ordered Zr0.5Ti0.5O2 (P-4m2, tetragonal); r²SCAN+rVV10; calculated bandgap 2.78 eV; vs lab value: Zr0.5Ti0.5O2 (alloy, Pbcn): band gap 3.65 eV (diffuse reflectance at room temperature)
Hf7V (P-6m2, hexagonal), +2% biaxial strain in the (0001) plane, other dimensions held; DFT (PBEsol) (remark: doubtful: the average over energy may be far from the value at the Fermi level itself, and can even change the other way); electronic DOS in a window of about ±0.2 eV centered on the Fermi energy 1.236 states/eV per atom
ordered Hg0.5Zn0.5S (P3m1, trigonal); Stillinger-Weber (force field); polycrystalline shear modulus in the Voigt-Reuss-Hill approximation 28.11 GPa; Young's modulus E in the Hill approximation 76.12 GPa; C11 130.3 GPa; C12 67.39 GPa; C13 63.98 GPa; C33 130.2 GPa
SrFe4Sb12 (Im-3, cubic); DFT (PBE); net spin moment 0.12 μB/atom